Computed values

HfPbTe2Se2, 2D sheet, lattice parameters set to HfSnTe2Se2 values by GGA-PBE => theoretical VBM–CBM gap 0.0 eV
BaSrHfTiO6 (F-43m) by GGA-PBE => theoretical VBM–CBM gap 2.5 eV
Ga3AlN3Sb (P3m1, trigonal), +3% equibiaxial strain in (0001) by rev-vdW-DF2 => theoretical VBM–CBM gap 0.0 eV
stannite-type Cu2ZnSnSe4, +1.5% equibiaxial strain in (001) by mBJ (remark: doubtful: so small a gap may close between the k-points) => theoretical VBM–CBM gap 0.1 eV; vs experimental value: unstrained Cu2ZnSnSe4 (tetragonal, I-4): band gap 1.0 eV
MnSnO3 (R3c), +1% biaxial strain in the (0001) plane by GGA-PBEsol => theoretical VBM–CBM gap 0.0 eV
Sn2PbSiO8 (P2, monoclinic) by r²SCAN+rVV10 => theoretical VBM–CBM gap 1.5 eV
Sr2ZrTiO6 (P4/mmm, tetragonal) by LDA => theoretical VBM–CBM gap 1.7 eV
HfZrCN (R3m, rhombohedral), -0.8% equibiaxial strain in (0001) by GGA-PBEsol => theoretical VBM–CBM gap 0.0 eV
Cd2SSe (Cm, monoclinic), sheared by +1.5% between the [100] and [010] axes by LDA => theoretical VBM–CBM gap 0.6 eV
CdGa2S4 (Fd-3m, cubic) by GGA-PBEsol => theoretical VBM–CBM gap 1.4 eV; vs experimental value: CdGa2S4 (defect chalcopyrite, I-4): band gap 3.44 eV (298 K)
wurtzite GaN (P6_3mc, hexagonal), uniaxial [1-100] strain of +2% by PBE0@PBE => theoretical VBM–CBM gap 3.7 eV; vs experimental value: unstrained GaN (P63mc): band gap 3.34 eV
CsRbSiBrI5 (Imm2, orthorhombic), +1.6% equibiaxial strain in (001) by GLLB-SC => theoretical VBM–CBM gap 1.4 eV
Mg4SeTe3 (P3m1, trigonal), -1% equibiaxial strain in (0001) by HSE06@PBE => theoretical VBM–CBM gap 2.9 eV
TiSiO4 (P21), on the lattice of GeSiO4 by SCAN => theoretical VBM–CBM gap 4.5 eV
Mo4SeTe7 (P3m1, trigonal) by rev-vdW-DF2 => theoretical VBM–CBM gap 0.5 eV
Ru2IrNi (P2/m, monoclinic), under an applied pressure of 20 GPa by LDA => theoretical VBM–CBM gap 0.0 eV
HfZr3O8 (Amm2, orthorhombic) by PBE0@PBE => theoretical VBM–CBM gap 6.9 eV
Ta3W2C5 (R-3m, rhombohedral), under an applied pressure of 6 GPa by r²SCAN => theoretical VBM–CBM gap 0.0 eV
CrAsS4, 2D sheet, strained +1.5% along both in-plane axes by GGA-PBE (remark: not the ground state) => theoretical VBM–CBM gap 0.4 eV
Mn2SSe (R-3m, rhombohedral), ferromagnetically ordered by RPBE => theoretical VBM–CBM gap 0.0 eV
TiTaC (P3m1, trigonal) by r²SCAN => theoretical VBM–CBM gap 0.0 eV
InB5N6 (P-62m, hexagonal) by HSE => theoretical VBM–CBM gap 4.4 eV
NaBiO3 (R-3c, rhombohedral) by GGA-PBEsol => theoretical VBM–CBM gap 0.5 eV; vs experimental value: NaBiO3 (R-3): band gap 2.62 eV
Ti2GeO6 (C222, orthorhombic), ε = +2.4% along [100], all other strain components zero by GLLB-SC => theoretical VBM–CBM gap 6.2 eV
InAl2Sb3 (P3m1, trigonal) by GW (G0W0 from PBE) (remark: doubtful: the step to a band edge, which was taken from another method's bands, may not hold here) => theoretical VBM–CBM gap 1.2 eV
γ-CuI (F-43m, cubic), +2% equibiaxial strain in (111) by rSCAN => theoretical VBM–CBM gap 1.4 eV; vs experimental value: unstrained CuI (F-43m): band gap 2.95 eV
Li2Ag (P6/mmm, hexagonal) by GGA-PBE => theoretical VBM–CBM gap 0.0 eV
Sr2HfSnO6 (I4/m, tetragonal) by GGA-PBE => theoretical VBM–CBM gap 4.2 eV
Zn2Sn3O8 (P6_3mc, hexagonal), -1% equibiaxial strain in (0001) by HSE06@PBE => theoretical VBM–CBM gap 3.3 eV
GaSn11 (Cm), -0.8% biaxial strain in the (001) plane by PBE+D3(BJ) => theoretical VBM–CBM gap 0.0 eV
SnPb5Si2 (P3m1, trigonal), under an applied pressure of 1.5 GPa by GGA-PBE => theoretical VBM–CBM gap 0.0 eV
GaAlPAs (R3m, rhombohedral), +0.5% equibiaxial strain in (11-20) by LDA => theoretical VBM–CBM gap 1.2 eV